formula & space group & system & experiment & method & remark & result \\
\hline
ordered AlSe0.5S0.5 & P3m1, no. 156 & +1.5% biaxial strain in the (0001) plane & - & HSE06@PBE & - & theoretical smallest direct gap 2.877 eV \\
ordered Mg0.125Zn0.875O & Pm, no. 6 & +1.6% uniaxial strain along [010], other dimensions held & - & DFT-LDA & - & mean electron mass 0.17 m_e \\
Sn2SbNbO6 & Amm2 & - & - & r²SCAN+rVV10 & - & theoretical smallest direct gap 1.441 eV \\
WMoS2Te2 & P3m1, no. 156 & - & - & rVV10 & - & energy of formation -0.43 eV/atom \\
V2W3 & C2/m, no. 12 & +1.2% uniaxial strain along [001] & - & PET-MAD-S 1.6 (machine-learned potential) & - & volume 15.1 Å³/atom \\
Li2Cu3F6 & C2/m, no. 12 & - & - & SevenNet-0 (machine-learned potential) & - & lowest optical phonon at the zone centre (negative if imaginary) -89.99 cm⁻¹ \\
In2Ga3N5 & R3m & - & - & MACE-MPA-0 (machine-learned potential) & - & shear modulus (Hill average) 63.76 GPa; Young's modulus (Hill average) 163.6 GPa; elastic constant C11 224.4 GPa; elastic constant C12 74.88 GPa; elastic constant C13 62.46 GPa; elastic constant C33 286.3 GPa \\
SiGe & P-3m1 & +4.5% biaxial strain in the (0001) plane & - & DFT-LDA & - & lowest optical phonon at the zone centre (negative if imaginary) 49.89 cm⁻¹ \\
BaGeZr2O6 & Pmm2, no. 25 & - & - & AM05 & - & volume 14.4 Å³/atom \\
Fe2CoCu & P2/m, no. 10 & +3.6% biaxial strain in the (001) plane, other dimensions held & - & LAK & - & net moment 1.94 μB/atom \\
Cs2BaPbCl6 & P4/mmm, no. 123 & at 4 GPa & - & GGA-PBE & - & hole mass (harmonic mean over directions) 0.281 m_e \\
PbGa2O4 & Cc, no. 9 & - & - & GLLB-SC & doubtful & mean electron mass 0.92 m_e \\
Hf2ZrS6 & C2/m & -3% biaxial strain in the (001) plane & - & PBE0@PBE & - & theoretical smallest direct gap 2.241 eV \\
1T-HfS2 & P-3m1 & -2% biaxial strain in the (0001) plane & - & PBE+D3(BJ) & - & lowest optical phonon at the zone centre (negative if imaginary) 158.7 cm⁻¹ \\
Na3VO4 & I-42m, no. 121 & - & - & GGA-PBEsol & - & volume 14.8 Å³/atom \\
Mg2Cd2Se3Te & P3m1, no. 156 & - & - & r²SCAN & - & mean electron mass 0.16 m_e \\
RbLuSe2 & R-3m, no. 166 & +6.75% shear strain between [11-20] and [1-100] & - & HSE06@PBE & - & theoretical band gap 2.71 eV \\
ordered Ta0.5Nb0.5Co3 & P4/mmm, no. 123 & - & - & GGA-PBE & - & lattice constant a 3.631 Å; lattice constant c 7.263 Å; density 10.88 g/cm³; mean distance to the nearest neighbour 2.567 Å; shortest distance from Nb to its first shell of neighbours 2.566 Å; longest distance from Nb to its first shell of neighbours 2.568 Å \\
Cu2MnSnTe4 & I-42m & - & - & optB86b-vdW & - & net moment 0.56 μB/atom \\
K2Se3 & Cmc21, no. 36 & -3% biaxial strain in the (010) plane & - & PBE+D3(BJ) & - & energy relative to the unstrained cell 6.944 meV/atom; mean in-plane stress, positive in tension -1.344 GPa \\
ScPb2TaO6 & Imm2, no. 44 & Pmm2 order with 100% unlike pairs & - & MACE-MPA-0 (machine-learned potential) & - & highest zone-centre vibration of the computed cell 774.5 cm⁻¹; energy relative to the Amm2 order -18.30 meV/atom \\
Sr2ZrSnO6 & P4/mbm, no. 127 & - & - & GGA-PBEsol & - & energy relative to the I4/m order 9.502 meV/atom \\
corundum-type In2O3 & R-3c & +1.2% biaxial strain in the (0001) plane & unstrained In2O3 (R-3c): volume = 12.61 Å³/atom (diffraction) & GGA-PBE & - & volume 13.4 Å³/atom \\
LaYGa2O6 & R32, no. 155 & -1% uniaxial strain along [0001] & - & GGA-PBEsol & - & lattice constant a 5.490 Å; lattice constant c 12.96 Å; density 6.821 g/cm³; mean distance to the nearest neighbour 2.033 Å; shortest distance from La to its first shell of neighbours 2.355 Å; longest distance from La to its first shell of neighbours 2.355 Å \\
4H-ZnS & - & started as P63mc & volume = 19.81 Å³/atom (4-layer polytype, diffraction) & Stillinger-Weber (force field) & - & volume 19.7 Å³/atom \\
ordered Hf0.75Zr0.25N & Cmmm, no. 65 & +1.5% uniaxial strain along [001] & - & GGA-PBE & - & density of states within about 0.2 eV of the Fermi level 0.322 states/eV per atom; energy relative to the unstrained cell 2.884 meV/atom; uniaxial stress, positive in tension 5.046 GPa \\
TaRuCoAl & P4mm, no. 99 & - & - & GGA-PBEsol & - & volume 13.6 Å³/atom \\
AuScF4 & Cmmm, no. 65 & - & - & r²SCAN & doubtful & hole mass (harmonic mean over directions) 2.322 m_e \\
TiTa6 & R-3, no. 148 & +2.25% biaxial strain in the (0001) plane & - & GGA-PBEsol & - & volume 17.9 Å³/atom \\
Ga6AlP2As5 & Cm, no. 8 & - & - & GGA-PBEsol & - & mean electron mass 0.06 m_e \\
RuAs4 & P21/c, no. 14 & - & - & GGA-PBE & without LO-TO splitting & top optical phonon 275 cm-1 \\
AgZn & P4/mmm, no. 123 & started as P4/mmm & AgZn (Pm-3m): volume = 15.72 Å³/atom (diffraction) & revPBE+D3(BJ) & - & volume 14.9 Å³/atom \\